First-principles data

| Formula | Symmetry | Case | measured | Functional | Remark | Result |
|---|---|---|---|---|---|---|
| Ge1 Si1 | R-3m, No. 166 | - | - | GFN1-xTB (tight binding) | - | bulk modulus 78 GPa |
| InGaN2 | P3m1 | -2.4% biaxial strain in the (0001) plane | - | GGA-PBEsol | doubtful: the gap is so narrow that the bands may be inverted | electron effective mass 0.05 electron masses |
| 3R beta-indium sesquiselenide | - | - | - | PBE+D3(BJ) | - | elastic constant C44 15.44 GPa |
| Ga1 In1 Se2 | - | 2D sheet, +1.5% in-plane biaxial strain | - | HSE | - | calculated smallest direct gap 2.014 eV |
| orthorhombic GeS | Pnma | - | smallest direct gap 1.6 eV (single crystal, room-temperature absorption) | HSE06@PBE | - | calculated smallest direct gap 1.814 eV |
| Ga1 In1 O6 Sc2 | R3, No. 146 | (11-20) in-plane biaxial strain of +1% | - | GGA-PBEsol | doubtful | hole mass (harmonic mean over directions) 1.809 m_e |
| Ba1 Ca1 O6 Ti2 | Amm2, No. 38 | - | - | r²SCAN+rVV10 | - | calculated smallest direct gap 2.721 eV |
| Ni1 Pd1 Pt2 Si4 | Pm, No. 6 | - | - | GGA-PBE | - | lattice constant a 5.505 Å; lattice constant b 3.547 Å; lattice constant c 5.956 Å; density 9.534 g/cm³; mean distance to the nearest neighbour 2.394 Å; β of the conventional cell 90.25 ° |